PBEsol run on ordered W0.5Mo0.5N [Pmn21], oxygen atom occupying a nitrogen lattice site (ON) (next to 5 Mo and 1 W), doped with 6.25% oxygen finished: density of states within about 0.4 eV of the Fermi level = 0.425 states/eV per atom
PBE+rVV10L run on cuprite Cu2O, (111) face, t_film = 9.8 Å finished: ionization potential = 4.86 eV [expt.: ionisation energy = 5.78 eV ((111) face, 90 K, 6 eV laser photoemission)]
PW91 run on SrTe, (001) film, about 13 Å thick finished: calculated band gap = 2.06 eV
r2SCAN+D3(BJ)-ATM run on MgTiO3, neutral titanium on the magnesium site (TiMg) in a sheet, 30 atoms per supercell (remark: doubtful) finished: work function = 2.29 eV
PET-OMAD-S (machine-learned potential) run on Al4As3P [Pm] finished: volume = 23.1 Å³ per atom
r²SCAN run on thortveitite-type Mg2As2O7, (110) face, t_film = 15.5 Å finished: electron affinity = 3.67 eV
HSE06@PBE run on α-PtO2 [P63mc], two-dimensional structure, 2 monolayers finished: calculated band gap = 3.04 eV [expt.: PtO2 (P-3m1): band gap = 1.3 eV (film, optical)]
PBE run on MoReS2Te2 [Imm2], (110) face, t_film = 15.1 Å finished: density of states within about 0.2 eV of the Fermi level = 0.302 states/eV per atom
PBEsol run on Ca6O4SeS [P-3m1], neutral O vacancy (site 2 of 2), 36-atom cell finished: mean outward shift of the defect site's first shell of neighbours = 0.103 Å, largest shift of a host atom = 0.104 Å
r²SCAN run on TiO, (10-11)-cut slab, about 7 Å thick, with selenium in place of the outermost oxygen finished: work function = 4.46 eV
PET-OMat-S (machine-learned potential) run on TiSnSe4 [Imma] finished: volume = 25.7 Å³ per atom
PBEsol run on Ni2GaAl2 [P3m1], (11-20) face, t_film = 4.0 Å (remark: doubtful) finished: density of states within about 0.2 eV of the Fermi level = 0.698 states/eV per atom